{"compound": "divanadium carbide (V2C)", "space_group": "P-3m1, No. 164", "observed": "density 5.75 g/cm³ (Mo2C type, x-ray), a = 2.906, c = 4.597 Å (Mo2C type, pseudohexagonal)", "method": "r2SCAN meta-GGA", "volumetric mass density [g/cm^3]": 5.861, "mean nearest-neighbor separation [angstrom]": 2.017, "unit-cell parameter a [angstrom]": 2.877, "c [angstrom]": 4.502, "mean V-site bond distance (CN = 3) [angstrom]": 2.017}
{"compound": "AlGa2InAs4", "space_group": "I-4, No. 82", "method": "HSE06 hybrid DFT", "volumetric mass density [g/cm^3]": 5.012, "mean nearest-neighbor separation [angstrom]": 2.478, "unit-cell parameter a [angstrom]": 5.778, "c [angstrom]": 11.53, "mean As-site bond distance (CN = 4) [angstrom]": 2.502}
{"compound": "PdHCl6", "space_group": "C2/m, No. 12", "method": "r²SCAN+D3(BJ)", "volumetric mass density [g/cm^3]": 3.116, "mean nearest-neighbor separation [angstrom]": 2.022, "unit-cell parameter a [angstrom]": 6.121, "b-axis length [angstrom]": 10.24, "c [angstrom]": 5.914, "β (conventional cell) [°]": 113.0}
{"compound": "CdLi2GeSe3Te", "space_group": "Cm, No. 8", "method": "r2SCAN meta-GGA", "volumetric mass density [g/cm^3]": 4.489, "mean nearest-neighbor separation [angstrom]": 2.473, "unit-cell parameter a [angstrom]": 8.461, "b-axis length [angstrom]": 8.307, "c [angstrom]": 7.229, "β (conventional cell) [°]": 124.9}
{"compound": "KAuH2S2", "space_group": "Pm", "method": "r2SCAN meta-GGA", "volumetric mass density [g/cm^3]": 4.205, "mean nearest-neighbor separation [angstrom]": 1.779, "unit-cell parameter a [angstrom]": 4.208, "b-axis length [angstrom]": 4.490, "c [angstrom]": 6.496, "β (conventional cell) [°]": 103.5}
{"compound": "W2V12SiGe", "space_group": "Fm-3, No. 202", "method": "r2SCAN meta-GGA", "volumetric mass density [g/cm^3]": 8.219, "mean nearest-neighbor separation [angstrom]": 2.455, "unit-cell parameter a [angstrom]": 9.556, "mean W-site bond distance (CN = 12) [angstrom]": 2.670}
{"compound": "CuNb", "space_group": "Pm-3m", "method": "DFT (PBEsol)", "volumetric mass density [g/cm^3]": 8.822, "mean nearest-neighbor separation [angstrom]": 2.674, "unit-cell parameter a [angstrom]": 3.088, "mean Nb-site bond distance (CN = 8) [angstrom]": 2.674}
{"compound": "half-Heusler NiDySb", "observed": "a = 6.298 Å (powder)", "method": "DFT (PBEsol)", "volumetric mass density [g/cm^3]": 9.233, "mean nearest-neighbor separation [angstrom]": 2.716, "unit-cell parameter a [angstrom]": 6.272, "mean Dy-site bond distance (CN = 4) [angstrom]": 2.716}
{"compound": "Zr6GeBi2", "space_group": "P-6", "method": "r2SCAN meta-GGA", "volumetric mass density [g/cm^3]": 8.377, "mean nearest-neighbor separation [angstrom]": 2.865}
{"compound": "ordered In0.8Al0.2Sb", "space_group": "Cm, No. 8", "method": "HSE06 hybrid DFT", "volumetric mass density [g/cm^3]": 5.381, "mean nearest-neighbor separation [angstrom]": 2.768, "unit-cell parameter a [angstrom]": 15.16, "b-axis length [angstrom]": 4.575, "c [angstrom]": 11.20, "β (conventional cell) [°]": 119.5}
{"compound": "CuFeNb3", "space_group": "Fmmm, No. 69", "method": "r2SCAN meta-GGA", "volumetric mass density [g/cm^3]": 8.317, "mean nearest-neighbor separation [angstrom]": 2.455, "unit-cell parameter a [angstrom]": 5.268, "b-axis length [angstrom]": 8.502, "c [angstrom]": 14.20, "average distance from the Nb site to its first coordination shell [angstrom]": 2.845}
{"compound": "IrZrAs", "space_group": "P-43m, No. 215", "method": "r2SCAN meta-GGA", "volumetric mass density [g/cm^3]": 9.883, "mean nearest-neighbor separation [angstrom]": 2.692, "unit-cell parameter a [angstrom]": 6.222}